DFT results

Task: estimate the SevenNet-l3i5 (machine-learned potential) result for CdHgSeTe (No. 156) (-3% biaxial strain in the (0001) plane).
Answer: volume 32.4 Å³/atom

Q: What does PBE give for LiInAsCl (No. 187)?
A: The volume is 28.7 Å³/atom.

Q: What does PBEsol give for ordered Ga0.5Al0.5Sb (No. 10)?
A: The volume is 29.4 Å³/atom.

Q: What does r2SCAN give for ordered Sc0.8Al0.2N (No. 139) (at 2.5 GPa)?
A: The volume is 10.7 Å³/atom.

Task: estimate the PET-MAD-S 1.6 (machine-learned potential) result for Sc2AlBiO6 (No. 146) (-2% biaxial strain in the (0001) plane).
Answer: volume 11.3 Å³/atom

Task: estimate the PBEsol result for Cu4SiP10 (No. 160).
Answer: volume 16.3 Å³/atom

Q: What does MACE-MPA-0 (machine-learned potential) give for TiIrO4 (Pmmm) (-1% uniaxial strain along [010])?
A: The volume is 10.9 Å³/atom.

Q: What does LDA give for Ge4SSe2Te (No. 6)?
A: The volume is 22.3 Å³/atom.

Task: estimate the SevenNet-l3i5 (machine-learned potential) result for yttrium tantalate (YTaO4) (No. 115) (at 4.5 GPa).
Answer: volume 11.3 Å³/atom
In experiments on YTaO4 (P2/c) at ambient pressure, the volume is 12.22 Å³/atom (diffraction).

Task: estimate the rev-vdW-DF2 result for silicon carbide (SiC) (No. 187).
Answer: volume 13.8 Å³/atom
Experimentally, SiC (51-layer polytype, R3m) has a volume of 10.34 Å³/atom (diffraction).

Q: What does LDA give for Ru2IrNi (P2/m)?
A: The volume is 12.7 Å³/atom.

Q: What does revPBE give for ScGaAlN3 (No. 107) (-3% biaxial strain in the (001) plane)?
A: The volume is 9.9 Å³/atom.